Computed values

1. SrPbCl6 (R-3m): rVV10 electron effective mass 0.22 m_e
2. Ba3CaHf2O8 (P-3m1): hybrid DFT (HSE06) (remark: doubtful) hole mass (harmonic mean over directions) 2.064 m_e
3. YbScRh2Te2 (P-4m2), -0.5% biaxial strain in the (001) plane: hybrid DFT (HSE06) density of states within about 0.2 eV of the Fermi level 0.370 states/eV per atom
4. CdI2-type titanium ditelluride: HISS theoretical band gap 0.00 eV [experiment: band gap 0 eV (metallic, no gap)]
5. IrSnTe4 (C2): DFT (r2SCAN) density of states within about 0.4 eV of the Fermi level 0.400 states/eV per atom, energy relative to the C2/m order 7.314 meV/atom
6. Zn3BeN2O (P4/mmm): MACE-MPA-0 (machine-learned potential) volume 10.4 Å³/atom
7. Nb2Ti3Mo4 (P-3m1): TASK density of states within about 0.2 eV of the Fermi level 0.954 states/eV per atom
8. D019 Ti3Sn, +1% biaxial strain in the (0001) plane: DFT (r2SCAN) energy relative to the unstrained cell 2.366 meV/atom, mean in-plane stress, positive in tension 2.411 GPa
9. Ga3BN2P2 (P3m1): DFT (PBEsol) density of states within about 0.2 eV of the Fermi level 0.059 states/eV per atom
10. Rb5RhSeO2 (P4/mmm): DFT (PBEsol) (remark: doubtful) electron effective mass 3.89 m_e
11. Mn2Pd3Ag4Au2 (C2/m), spins ferromagnetic: DFT (PBEsol) density of states within about 0.4 eV of the Fermi level 0.386 states/eV per atom, spin polarisation near the Fermi level -26.04 %, largest spin moment on one atom 4.036 μB
12. V3Mn4Si (R-3m), +2% uniaxial strain along [1-100]: DFT (r2SCAN) (remark: doubtful) density of states within about 0.2 eV of the Fermi level 0.374 states/eV per atom, spin polarisation near the Fermi level -85.30 %, largest spin moment on one atom 1.199 μB
13. Co3Al3Si (R-3m): DFT (r2SCAN) density of states within about 0.2 eV of the Fermi level 0.369 states/eV per atom, spin polarisation near the Fermi level 21.99 %, shear modulus (Hill average) 103.6 GPa, Young's modulus (Hill average) 259.0 GPa, elastic constant C11 333.7 GPa, elastic constant C12 112.3 GPa
14. C5H5BO4 (P21/c): rVV10 hole mass (harmonic mean over directions) 2.326 m_e
15. HfNbLiCuSn4 (Pmm2), on the lattice of HfZrLiCuSn4: DFT (r2SCAN) mean distance to the nearest neighbour 2.813 Å, mean distance from the Nb site to its 12 nearest neighbours 3.087 Å
16. Y2PtAuGa4Al8 (I4/mmm): SevenNet-l3i5 (machine-learned potential) elastic constant C44 17.15 GPa, Poisson's ratio (Hill average) 0.402, longitudinal speed of sound in a polycrystal 4.510 km/s, transverse speed of sound in a polycrystal 1.827 km/s, elastic Debye temperature 231.2 K
17. HfMoSi2C4 (P3m1): mBEEF density of states within about 0.2 eV of the Fermi level 0.227 states/eV per atom
18. SeO2Cl2 (Fdd2): SevenNet-l3i5+D3(BJ) (machine-learned potential) (remark: doubtful: it relaxed to a cell whose proportions differ from the given one's by over 8%) formation energy -0.37 eV/atom
19. NbV3Rh12 (Im-3m): DFT (PBEsol) formation energy -0.42 eV/atom
20. MgGeAs2 (I-42d), at 1 GPa: DFT (r2SCAN) volume 24.2 Å³/atom
21. ScNbNi4Al2 (P-6m2): TM volume 13.8 Å³/atom
22. Ba4Rh2AuZn (P-6m2): DFT (PBEsol) volume 36.2 Å³/atom
23. K4CdZnSn2 (C2/m), C2/m order with 33% unlike pairs: DFT (PBEsol) formation energy -0.18 eV/atom
24. UFe2P2 (P4/nmm), +0.5% biaxial strain in the (001) plane: DFT (PBEsol) (remark: without LO-TO splitting) highest zone-center phonon 465 cm-1